Simulation summary

Crystal	Space group	System	measured	Theory	Remark	Result
AgIn	R-3m	-	-	PBE+D3	doubtful: it includes the strain energy of another functional's geometry	relative energy E_rel (reference: P4mm structure) -29.39 meV atom⁻¹
copper gallium aluminum telluride Cu2GaAlTe4	I-4	-	-	WC	-	orientationally averaged effective hole mass (harmonic average) 0.161 m₀
MgZn5S3Se3	P3m1	-	-	revPBE	-	computed smallest valence-to-conduction band gap at the same k-point 1.739 eV
MgZnW2O8	P2	at 4 GPa	-	DFT (PBE)	-	longest Zn bond length in the first coordination shell 2.207 angstrom; volume strain εV -2.745 %
Sn2SeTe	Cm	-0.75% uniaxial strain along [001]	-	rSCAN	-	strain energy per atom 0.292 meV atom⁻¹; axial stress under uniaxial loading (tensile positive) -0.343 GPa
magnesium lanthanum titanium oxide MgLa2TiO6	R-3	-	MgLa2TiO6 (P21/c): volume = 12.10 Å³/atom (diffraction)	MACE-MPA-0 (machine-learned potential)	-	cell volume per atom 12.4 Å^3/atom
Fe2PI	P-6m2	-	-	SCAN	-	net magnetic moment μ 1.33 μB per atom
AlBN2	Pmm2	at 1.5 GPa	-	r²SCAN+D3(BJ)	-	cell volume per atom 11.1 Å^3/atom
post-perovskite NaMgF3	-	started as Cmcm	NaMgF3 (Pnma): formation enthalpy = -3.557 eV/atom (298 K)	PBEsol+D3	-	formation energy per atom -3.42 eV per atom
tetragonal PbTiO3	-	-	volume = 12.63 Å³/atom (diffraction)	PET-OMat-S (machine-learned potential)	-	cell volume per atom 14.0 Å^3/atom
copper manganese indium telluride CuMn2InTe4	I-42m	-	-	HSE06 hybrid DFT	-	computed smallest valence-to-conduction band gap at the same k-point 1.752 eV; largest local spin magnetic moment μ_spin 4.415 μ_B
Ge9Si	I-4m2	+1.2% shear strain between [001] and [100]	-	DFT (PBEsol)	-	strain energy per atom 0.638 meV atom⁻¹; shear stress 0.746 GPa
hafnium niobium oxide HfNbO4	P-4m2	+2% biaxial strain in the (001) plane, other dimensions held	-	rev-vdW-DF2	doubtful: the average over energy may be far from the value at the Fermi level itself, and can even change the other way	N(E) within ~0.2 eV of EF 0.652 states/eV per atom
intermetallic TmTiFe10Ni	Imm2	-	-	DFT (PBE)	-	formation energy per atom -0.12 eV per atom
intermetallic Fe2IrNi	P2/m	-	-	DFT-LDA	not the ground state	N(E) within ~0.2 eV of EF 1.408 states/eV per atom; mean magnitude of the group velocity on the Fermi surface 2.527 10⁵ m/s; near-EF spin polarization 10.31 %; largest local spin magnetic moment μ_spin 2.213 μ_B
hafnium aluminum carbide Hf2Al3C4	P6_3/mmc	+1.8% shear strain between [0001] and [1-100]	-	r2SCAN meta-GGA	-	N(E) within ~0.4 eV of EF 0.094 states/eV per atom; strain energy per atom 2.120 meV atom⁻¹; shear stress 3.240 GPa
SrHfO3	Cmcm	-	SrHfO3 (Pnma): formation enthalpy = -1784 kJ/mol (298 K, Kubaschewski's thermochemical tables)	r2SCAN meta-GGA	doubtful: it includes the strain energy of another functional's geometry	formation energy per atom -3.74 eV per atom
GeSe	-	sheet	-	HSE06 hybrid DFT	-	computed smallest valence-to-conduction band gap at the same k-point 1.258 eV
VMoN2	P-3m1	-	-	DFT (PBEsol)	-	lowest zone-center optical phonon frequency (negative if imaginary) 233.2 cm⁻¹
MnNiP2S6	-	freestanding sheet, +1% uniaxial strain along a shortest lattice vector	-	DFT (PBE)	-	largest local spin magnetic moment μ_spin 4.298 μ_B; strain energy per atom 0.561 meV atom⁻¹; in-plane uniaxial stress (+ tensile, − compressive) 0.637 N/m
Ge2BiSbS5	Cm	-1.5% uniaxial strain along [001], other dimensions held	-	DFT (PBEsol)	-	strain energy per atom 1.947 meV atom⁻¹; axial stress under uniaxial loading (tensile positive) -1.675 GPa
NbGe2Sb	P3m1	-	-	rSCAN	-	N(E) within ~0.4 eV of EF 0.473 states/eV per atom
gallium aluminum arsenide GaAlAs2	P3m1	-	-	GFN1-xTB (tight binding)	-	cell volume per atom 22.8 Å^3/atom
SrNiCO4	Ccc2	-	-	r2SCAN meta-GGA	-	net magnetic moment μ 0.00 μB per atom
intermetallic NiRhCuAl	F-43m	-	-	MACE-MPA-0 (machine-learned potential)	without LO-TO splitting	highest Γ-point phonon frequency 270 cm⁻¹
SiGe	P3m1	-	Si0.5Ge0.5 (diamond-type random alloy, Fd-3m): highest zone-centre phonon = 490 cm⁻¹ (film, 300 K, Raman scattering)	DFT (PBE)	without LO-TO splitting	highest Γ-point phonon frequency 469 cm⁻¹
CdI2-type HfSe2	-	+3% biaxial strain in the (0001) plane	-	DFT-LDA	-	lowest zone-center optical phonon frequency (negative if imaginary) 95.28 cm⁻¹
α-SnSe	Pnma	-	-	rVV10	-	lowest zone-center optical phonon frequency (negative if imaginary) 23.70 cm⁻¹
hafnium titanium oxide HfTiO4	Pmc2_1	+0.75% biaxial strain in the (100) plane	-	r2SCAN meta-GGA	-	longest Hf bond length in the first coordination shell 2.142 angstrom; strain along the (100) plane normal -0.323 %
silver copper sulfide AgCuS	Pnma	-	AgCuS (Pmc21): volume = 17.58 Å³/atom (13 K, diffraction)	AM05	-	cell volume per atom 16.9 Å^3/atom
SiNb2N3	P-3m1	-3.6% biaxial strain in the (0001) plane	-	SevenNet-l3i5 (machine-learned potential)	-	strain energy per atom 47.08 meV atom⁻¹; half-trace of the in-plane stress tensor (compression negative) -21.38 GPa
zirconium titanium silicide ZrTi3Si4	Pm	+1.5% biaxial strain in the (001) plane, other dimensions held	-	DFT (PBEsol)	-	N(E) within ~0.2 eV of EF 0.312 states/eV per atom; strain energy per atom 7.375 meV atom⁻¹; half-trace of the in-plane stress tensor (compression negative) 5.237 GPa